Benchmark for K2Cu2(SO4)3 (P212121)

### Volume
| source | value | notes |
|---|---|---|
| DFT-r2SCAN | 14.16 Å³/atom | calculated |
| r2SCAN+U | 14.16 Å³/atom | calculated |
| expt. | 14.09 Å³/atom | 293 K, diffraction |